Computed values

PBE gives GeSnO4 (Cmmm) a computed smallest direct gap of 0.708 eV.
vdW-DF-cx gives the (010) monoclinic Ga4As3Sb surface (Cm, No. 8) (film thickness 6.1 Å) a computed smallest direct gap of 0.724 eV. In the lab, GaAs0.75Sb0.25 (alloy, F-43m) shows a band gap of 1.08 eV (film, 300 K, photoemission).
HSE03 gives the (10-10) surface of wurtzite InP (P63mc) (14.5 Å film) a computed smallest direct gap of 1.403 eV. In experiments on InP (P63mc), the band gap is 1.42 eV (nanostructure, 300 K, photoluminescence).
PBE gives the (100) orthorhombic Ga2PSb surface (Pmn21, No. 31) (film thickness 8.3 Å) a computed smallest direct gap of 1.575 eV.